{"formula": "MnSi3C2N2", "sg": "P-4m2", "xc": "DFT (r2SCAN)", "ΔHf [eV atom⁻¹]": -0.63}
{"formula": "Na2AgPS4", "sg": "Pmn21", "case": "gap: HSE06, wavelength: 193, period: 100, width: 30, height: 150", "xc": "r²SCAN with the gap of HSE06, with independent particles", "film refractive index at 193 nm": 2.21, "extinction coefficient k of the film at 193 nm": 1.22}
{"formula": "SrCrRhO4", "sg": "Pnma", "xc": "DFT (r2SCAN)", "average volume per atom [Å³ per atom]": 11.2}
{"formula": "Pt5Al2O4", "sg": "P-3m1", "xc": "DFT (r2SCAN)", "calculated band gap [eV]": 0.00}
{"formula": "GeS2 (germanium disulfide)", "sg": "P21/c", "xc": "HSE06+D3", "calculated minimum vertical gap between the valence and conduction bands [eV]": 3.59, "calculated density [g/cm^3]": 3.26, "experiment": "GeS2 (phase not stated): density = 3.01 g/cm³"}
{"formula": "MgV2F6", "sg": "C2/m", "xc": "DFT (r2SCAN)", "average volume per atom [Å³ per atom]": 12.2}
{"formula": "InGa4N5", "sg": "I-4", "case": "temperature: 300", "xc": "DFT (r2SCAN)", "LTC in the direction of easiest heat flow at room temperature from the phonon Boltzmann equation at the r2SCAN level [W m⁻¹ K⁻¹]": 81.46, "κL (avg., isotopically pure, 300 K, r2SCAN-BTE) [W m⁻¹ K⁻¹]": 89.87, "four-phonon scattering rate of heat-carrying phonons normalized to their total rate at room temperature (Boltzmann equation, r2SCAN functional) [%]": 3.9, "phonon mean free path at 50% cumulative lattice thermal conductivity at room temperature (BTE, r2SCAN) [nm]": 306.4, "phononic thermal conductivity κph parallel to the crystallographic a axis at room temperature from the BTE at the r2SCAN level [W m⁻¹ K⁻¹]": 81.46, "lattice thermal conductivity along the b axis at room temperature (BTE, r2SCAN) [W m⁻¹ K⁻¹]": 81.46, "experiment": "InGa4N5 (alloy, P63mc): thermal conductivity = 4.7 W/(m K) (film, doped, 125 nm, along c, 295 K, time-domain thermoreflectance)"}
{"formula": "SrCaMn2Bi2H2", "sg": "Pmma", "case": "(1 1 2) facet", "xc": "DFT (r2SCAN)", "surface energy σ [J m-2]": 0.51}
{"formula": "YCo2Ge", "sg": "Pnma", "xc": "DFT (r2SCAN)", "highest magnetic moment on any atom [μB]": 1.41, "volume magnetization μ0M [T]": 0.00, "magnitude of the spin polarisation P at the Fermi energy [%]": 0.00, "energy change from FM to the most stable non-FM ordering [meV per magnetic atom]": -26}
{"formula": "FeN4 (iron tetranitride)", "sg": "P-1", "xc": "DFT (r2SCAN)", "unscreened plasma frequency ωp from the r²SCAN functional [eV]": 1.77, "line resistivity at 8 nm linewidth and 300 K (square cross-section, r2SCAN) [μΩ·cm]": 97.0, "ρph(77 K) from Ziman's formula with r2SCAN [μΩ·cm]": 1.62, "r2SCAN Drude scattering time τ at room temperature [fs]": 32.2, "temperature coefficient of resistivity (TCR) due to electron-phonon scattering at room temperature [% per K]": 0.549, "r2SCAN electrical resistivity anisotropy ratio (max/min)": 4.57}
{"formula": "Cu4Al4Si7P12Se4", "sg": "P-4", "xc": "MPB, on r²SCAN with the gap of HSE06", "minimum waveguide pitch (two guides, λ = 1310 nm) [nm]": 1026}
{"formula": "Ag4CdSi2Te7", "sg": "C2", "case": "temperature: 300", "xc": "DFT (r2SCAN)", "κph ∥ c (300 K, BTE, r2SCAN) [W m⁻¹ K⁻¹]": 0.61}
{"formula": "Ce2Ta3Nb3S12", "sg": "R32", "xc": "DFT (r2SCAN)", "average volume per atom [Å³ per atom]": 21.2}
{"formula": "V2O5 (vanadium pentoxide)", "sg": "P4/n", "xc": "r²SCAN+rVV10", "calculated density [g/cm^3]": 3.54, "formation energy with respect to competing phases [meV atom⁻¹]": 34, "cohesive energy per atom [eV atom⁻¹]": 5.92, "experiment": "V2O5 (Pmmn): cohesive energy = 5.56 eV per atom; V2O5 (rhombic, Pmmn): density = 3.357 g/cm³ (291 K)"}
{"formula": "Sr8Ni7H24", "sg": "I4/mmm", "xc": "DFT (r2SCAN)", "ΔR between polarizations at 555 nm [points]": 0}
{"formula": "Cd3BeS4", "sg": "I-42m", "xc": "hybrid DFT (HSE06)", "κph(300 K) along a from HSE06 Boltzmann transport calculations [W m⁻¹ K⁻¹]": 7.64, "b-axis lattice thermal conductivity at room temperature (HSE06, phonon BTE) [W m⁻¹ K⁻¹]": 7.64, "lattice thermal conductivity along the c axis at room temperature (BTE, HSE06) [W m⁻¹ K⁻¹]": 7.02, "phonon MFP at 50% of cumulative κL at room temperature from the HSE06 Boltzmann transport equation [nm]": 170.6, "average isotopically pure lattice thermal conductivity at room temperature (BTE, HSE06) [W m⁻¹ K⁻¹]": 7.66, "relative weight of the four-phonon channel in the scattering of phonons that carry heat, from HSE06-based Boltzmann transport at room temperature [%]": 12.3}
{"formula": "Mg2Zn5Al2O14H14Br4Cl2F4", "sg": "P-1", "xc": "an independent-particle absorption spectrum (r²SCAN+rVV10, shifted to HSE06's gap)", "calculated absorption onset relative to the band gap [eV]": 0.12, "birefringence value (Δn) at λ = 589 nm": 0.845}
{"formula": "chalcopyrite ZnGeAs2", "sg": "I-42d", "case": "temperature: 300", "xc": "Boltzmann equation in r²SCAN", "average κL (r2SCAN, 300 K) [W m⁻¹ K⁻¹]": 19.6, "r2SCAN BTE phonon thermal conductivity κph in the direction of poorest heat conduction at room temperature [W m⁻¹ K⁻¹]": 19.35, "ratio of κL in the most conductive direction to that in the least conductive at room temperature (Boltzmann transport, r²SCAN)": 1.04, "mean fractional phonon linewidth at room temperature from r²SCAN Boltzmann transport calculations [%]": 0.69, "off-diagonal share of the lattice thermal conductivity at room temperature from r2SCAN Boltzmann transport [%]": 1.25, "experiment": "thermal conductivity = 0.11 W/(cm K), or 11 W/(m K) (300 K)"}
{"formula": "CdI", "sg": "P63/mmc", "case": "temperature: 600, bands: hse06, carriers: holes, doping: 19", "xc": "r²SCAN's bands fitted to HSE06's (with spin-orbit coupling)", "energy gap Eg of the band structure used, at the HSE06+SOC level [eV]": 2.50}
{"formula": "Ga", "sg": "C2/c", "xc": "DFT (r2SCAN)", "ΔHf [eV atom⁻¹]": 0.08}
{"formula": "Ni3Be5", "sg": "Im-3m", "xc": "DFT (r2SCAN)", "line resistivity at 8 nm linewidth and 300 K (square cross-section, r2SCAN) [μΩ·cm]": 18.6}
{"formula": "LiLuTi2O6", "sg": "R3", "xc": "DFT (r2SCAN)", "ΔHf [eV atom⁻¹]": -3.34}
{"formula": "CaGe2O5", "sg": "Pbam", "xc": "hybrid DFT (HSE06)", "κph(300 K) along a from HSE06 Boltzmann transport calculations [W m⁻¹ K⁻¹]": 7.18, "b-axis lattice thermal conductivity at room temperature (HSE06, phonon BTE) [W m⁻¹ K⁻¹]": 10.87, "lattice thermal conductivity along the c axis at room temperature (BTE, HSE06) [W m⁻¹ K⁻¹]": 10.90, "phonon MFP at 50% of cumulative κL at room temperature from the HSE06 Boltzmann transport equation [nm]": 58.4, "average isotopically pure lattice thermal conductivity at room temperature (BTE, HSE06) [W m⁻¹ K⁻¹]": 9.82, "relative weight of the four-phonon channel in the scattering of phonons that carry heat, from HSE06-based Boltzmann transport at room temperature [%]": 3.6}
{"formula": "Ca2WO5", "sg": "Pna21", "case": "(1 1 0) facet", "xc": "r²SCAN+U", "surface energy σ [J m-2]": 0.74}
{"formula": "Bi2NiMnO6", "sg": "C2/c", "xc": "r²SCAN+U", "net spin moment [μ_B/atom]": 0.50, "experiment": "Bi2NiMnO6 (monoclinic double perovskite, C2): saturation moment per atom = 0.41 μB (ceramic, 5 K, magnetic hysteresis loop)"}
{"formula": "ZnNb4Se8", "sg": "F-43m", "xc": "r²SCAN+rVV10", "net spin moment [μ_B/atom]": 0.00}
{"formula": "MnGe7O16", "sg": "Cmmm", "xc": "hybrid DFT (HSE06)", "net spin moment [μ_B/atom]": 0.00}
{"formula": "WMn3B4", "sg": "P21/m", "xc": "DFT (r2SCAN)", "rigidity modulus [GPa]": 184, "elastic modulus [GPa]": 443}
{"formula": "Ba2MgSb2O8", "sg": "C2/m", "xc": "DFT (r2SCAN)", "rigidity modulus [GPa]": 35, "elastic modulus [GPa]": 95}
{"formula": "Sc2IrO6", "sg": "P42/mnm", "xc": "Boltzmann equation in r²SCAN", "off-diagonal share of the lattice thermal conductivity at room temperature from r2SCAN Boltzmann transport [%]": 2.52, "mean fractional phonon linewidth at room temperature from r²SCAN Boltzmann transport calculations [%]": 1.64}
{"formula": "Ta2Nb4PtAl", "sg": "Pmmm", "case": "(001) surface", "xc": "DFT (r2SCAN)", "surface energy σ [J m-2]": 2.48}
{"formula": "NaLiV2Mo2O12", "sg": "P-1", "xc": "at 0 K, the Pockels tensor", "maximum clamped Pockels coefficient r^S [pm/V]": 0.00, "clamped (n³r/ε)_max with ε along the field [pm/V]": 0.00, "max. n³r^S [pm/V]": 0.00}